Calculated properties

hexagonal LiIS3 [P6_3] / PBE0 / computed lowest direct band-gap energy E_dir 3.258 eV
trigonal AlBP2 [P3m1] / PBEsol on HSE06 bands with spin–orbit coupling / μh in the basal plane at 300 K 332.7 cm²/(V s) / μh,c (300 K) 151.2 cm²/(V s) / average hole drift mobility in the plane of strain at 300 K 242.0 cm²/(V s) / hole mobility perpendicular to the strained plane at 300 K 332.7 cm²/(V s)
Ti2CIn MAX phase / DFT (PBE) / DOS near EF (about ±0.2 eV) 0.304 states/eV per atom
zinc blende ZnSe [F-43m] / DFT (PBEsol) / V/N 22.4 A^3/atom [measured: volume = 22.55 Å³/atom (diffraction)]
VSc [Pm-3m] / DFT (PBE) (remark: not the ground state) / V/N 19.6 A^3/atom
cubic Mo3Nb [Fm-3m] / DFT (PBEsol) / DOS near EF (about ±0.4 eV) 0.520 states/eV per atom / GH 112.3 GPa / modulus of elasticity (Hill average) 294.1 GPa / ω_max(Γ) of the simulation cell 249.4 cm-1 / mixing energy relative to Mo and Nb in the Im-3m structure -86.77 meV atom⁻¹ / VRH Poisson's ratio 0.309
hexagonal CuMgP [P6_3/mmc] / PET-OMat-S (machine-learned potential) / enthalpy of formation -0.40 eV per atom
fluorite-type In2Au, +1.6% (001) biaxial strain / PBE+D3(BJ) / DOS near EF (about ±0.2 eV) 0.348 states/eV per atom / average vF 11.35 10⁵ m/s